Computed values

Within r2SCAN, Y<sub>2</sub>ScGaO [P4/mmm] is found to have a bulk modulus B<sub>0</sub> of 96 GPa. Hf<sub>2</sub>Ir<sub>3</sub>Al<sub>9</sub> [Cmcm] was studied in r2SCAN, where its bulk modulus B<sub>0</sub> equals 163 GPa. CoFeTa<sub>4</sub>O<sub>12</sub> [Cmmm] was studied in r²SCAN+U, where its bulk modulus B<sub>0</sub> equals 207 GPa. Ti2Se [Pnma] was studied in r2SCAN, where its bulk modulus B<sub>0</sub> equals 136 GPa. Within r2SCAN, Zr<sub>3</sub>Rh<sub>2</sub>PdAl<sub>3</sub> [P-62m] is found to have a bulk modulus B<sub>0</sub> of 155 GPa. MgZn<sub>4</sub>Ga<sub>2</sub> [P-1] was studied in r2SCAN, where its bulk modulus B<sub>0</sub> equals 61 GPa. Experimentally, LaPO4 (P21/c) has a bulk modulus of 125 GPa (single crystal, high-pressure single-crystal X-ray diffraction). Within r2SCAN, lanthanum phosphate [I4<sub>1</sub>/amd] is found to have a bulk modulus B<sub>0</sub> of 124 GPa. Within r2SCAN, Mg<sub>2</sub>Ag<sub>9</sub>Sn [P4/mmm] is found to have a bulk modulus B<sub>0</sub> of 88 GPa.